Simulation summary

formula	space group	case	experiment	theory	remark	result
ordered Hf2Zr0.5Ti0.5N	Cmmm, No. 65	m/n superlattice, m = 2, n = 2	-	HISS	-	density of states within about 0.4 eV of the Fermi level 0.380 states/eV per atom
LaFI2	-	sheet, two layers, parallel, I over La	-	r2SCAN+D3(BJ)	-	binding energy of the two layers 0.198 J/m²
Zn2SeS	P-4m2	1 + 1 superlattice	-	HSE06	-	calculated band gap 2.68 eV
ReTe2	P63/mmc, No. 194	-	-	r2SCAN	doubtful: it includes the strain energy of another functional's geometry	energy of formation 0.13 eV/atom
AlAuPt	Cmme, No. 67	m/n superlattice, m = 2, n = 2	-	HSE06	-	elastic Debye temperature 192.9 K
BiISe	P63mc, No. 186	-	BiISe (Pnma): volume 32.34 Å³/atom (293 K, diffraction)	LDA	-	volume 32.6 Å³/atom
BSe	-	2D form, bilayer, 180° twist, Se on top of Se	-	r2SCAN+rVV10	-	electron affinity 2.99 eV
MoNi4V	Pmmn, No. 59	m/n superlattice, m = 2, n = 2	-	r2SCAN+rVV10	-	energy of formation -0.14 eV/atom